Simulation summary

- BN (boron nitride), atomically thin sheet, bilayer, one layer rotated by 180°, N directly above B: r²SCAN+rVV10 IP 6.1 eV
- Pt3Se4Te2, atomically thin sheet: r2SCAN calculated electronic band gap 0.0 eV
- trigonal In2SbAs (space group P3m1, No. 156), periodic 2/2 multilayer: PBE cell volume per atom 33 Å3/atom
- MoS2, sheet, two layers, turned 180°, S over S: HSE03 calculated smallest direct gap 2.220 eV
- TaS2 (tantalum disulfide), atomically thin sheet, bilayer, one layer rotated by 180°, S directly above Ta: r²SCAN+rVV10 density of electronic states g(E) within roughly 0.2 eV on either side of the Fermi level 0.514 states/eV per atom
- tetragonal SnTiO4 (space group P-421m, No. 113), periodic 2/2 multilayer: LDA calculated electronic band gap 1.6 eV
- GaS (gallium(II) sulfide), atomically thin sheet, bilayer, 0° twist, S atop S: PBE+D3(BJ) binding energy per unit area between the two layers 0.187 J/m2
- hexagonal PtSrAs (space group P63/mmc, No. 194): r2SCAN density of electronic states g(E) within roughly 0.4 eV on either side of the Fermi level 0.499 states/eV per atom
- WS2 (tungsten disulfide), atomically thin sheet: r2SCAN calculated smallest direct gap 2.047 eV
- SrPbPI, sheet, two layers, turned 180°, Pb over P: PBE (remark: doubtful) work function φ 6.1 eV
- PtS2 (platinum disulfide), atomically thin sheet: HSE06@PBE IP 7.0 eV
- InGaAl2P4 (space group Pm), 3 + 3 superlattice: PBEsol cell volume per atom 22 Å3/atom
- orthorhombic PtK2Se2 (space group Immm, No. 71): PBE cell volume per atom 28 Å3/atom
- trigonal GaAlAs2 (space group P3m1, No. 156), periodic 3/3 multilayer: MACE-MPA-0+D3(BJ) (machine-learned potential) cell volume per atom 23 Å3/atom
- Al2SeS, atomically thin sheet, 2L, parallel, top-layer Se over bottom-layer Al: HSEsol IP 6.4 eV
- Ga3Sb2As (space group P-4m2): PBE cell volume per atom 28 Å3/atom
- PtNiCu (space group P3m1): EAM (force field) cell volume per atom 12 Å3/atom
- orthorhombic Ni2Pd2CoMnFe2 (space group Pmmm, No. 47), periodic 1/1 multilayer: LAK magnetic moment 1.7 Bohr magnetons per atom
- orthorhombic ZnMgSe2 (space group Pmc21, No. 26), periodic 3/3 multilayer: PBEsol m_e* 0.14 m_0
- orthorhombic Al3PSbAs (space group Pmm2, No. 25), periodic 1/1 multilayer: PBEsol m_e* 0.24 m_0
- PtSe2, sheet, two layers, parallel, Se over Pt: HSE06 calculated smallest direct gap 1.688 eV
- HfTe2, sheet, two layers, parallel, Te over Hf: PBE+D3(BJ) work function φ 4.7 eV
- CdHgSTe (space group R3m): PBE mass density 6.266 g/cm3, mean nearest-neighbour distance 2.664 Å, lattice parameter a 4.451 Å, unit-cell parameter c 21.90 Å, mean Te–neighbor distance (4 nearest neighbors) 2.829 Å
- YAuSn (space group P63mc): PET-OMat-S (machine-learned potential) cell volume per atom 24 Å3/atom [experiment: volume = 22.87 Å³/atom (diffraction)]